{"formula": "TiTaRu2Al4", "sg": "P4mm", "xc": "GGA-PBEsol", "atomic volume [Å³/atom]": 16}
{"formula": "Mo₄Al₂CN", "sg": "#162", "xc": "GGA-PBEsol", "electronic density of states near the Fermi level (within about 0.4 eV) [states/eV per atom]": 0.701}
{"formula": "Sr₃Pd₃Ga₂Sn", "sg": "#8", "xc": "r²SCAN", "electronic density of states near the Fermi level (within about 0.4 eV) [states/eV per atom]": 0.404, "energy difference ΔE with respect to the Amm2 ordered configuration [meV per atom]": -8.920}
{"formula": "InGaAl₃Sb₅", "sg": "#8", "case": "ε_biax = +1.6% in the (001) plane", "xc": "r²SCAN", "longest In–neighbour distance in the first coordination sphere [angstrom]": 2.849, "ε_⊥ (normal to the (001) plane) [%]": -1.412}
{"formula": "RuPd₃Ge₄", "sg": "#6", "case": "ε_biax = +2% in the (001) plane", "xc": "WC", "electronic density of states near the Fermi level (within about 0.2 eV) [states/eV per atom]": 0.406}
{"formula": "SnGe2SiSe8", "sg": "P-4", "case": "-0.5% biaxial strain in the (100) plane", "xc": "r²SCAN", "atomic volume [Å³/atom]": 29}
{"formula": "Sr₂Cu₃O₅", "sg": "#71", "case": "ε_biax = -2.25% in the (001) plane", "xc": "GGA-PBEsol", "atomic volume [Å³/atom]": 12}
{"formula": "Sr₂Mg₂ZnAu₃In₄", "sg": "#8", "xc": "r²SCAN", "average distance from the In site to its first coordination shell [angstrom]": 2.867}
{"formula": "ScP", "sg": "#194", "case": "initially wurtzite", "xc": "r²SCAN", "E_form [eV/atom]": -1.5, "experiment": "ScP (Fm-3m): formation enthalpy = -343 kJ/mol (298 K, Knudsen effusion at 1767-2209 K)"}
{"formula": "Na2CdSiSe3Te", "sg": "Cm", "case": "at 0.5 GPa", "xc": "SevenNet-l3i5 (machine-learned potential)", "bulk modulus [GPa]": 24}
{"formula": "C₄H₈N₂O₂Se", "sg": "#2", "case": "ε_biax = +1% in the (010) plane", "xc": "r²SCAN+D3(BJ)-ATM", "remark": "doubtful", "CBM effective mass [m_e]": 3.63}
{"formula": "HfTi₃C₂N₂", "sg": "#166", "xc": "r²SCAN", "lowest Γ-point phonon frequency excluding acoustic modes (imaginary reported as negative) [cm-1]": 124.5}
{"formula": "Sn₄Cd₂STe₅", "sg": "#156", "xc": "GGA-PBEsol", "E_form [eV/atom]": -0.3}
{"formula": "AgAl₃Bi₂Se₂", "sg": "#115", "xc": "r²SCAN", "E_form [eV/atom]": -0.3}
{"formula": "Ta₅Sb", "sg": "#65", "xc": "SevenNet-l3i5 (machine-learned potential)", "remark": "doubtful: it relaxed to a cell whose proportions differ from the given one's by over 8%", "bulk modulus [GPa]": 191}
{"formula": "LiICl2", "sg": "P63/mmc", "xc": "HSE12", "calculated bandgap energy [eV]": 2.5}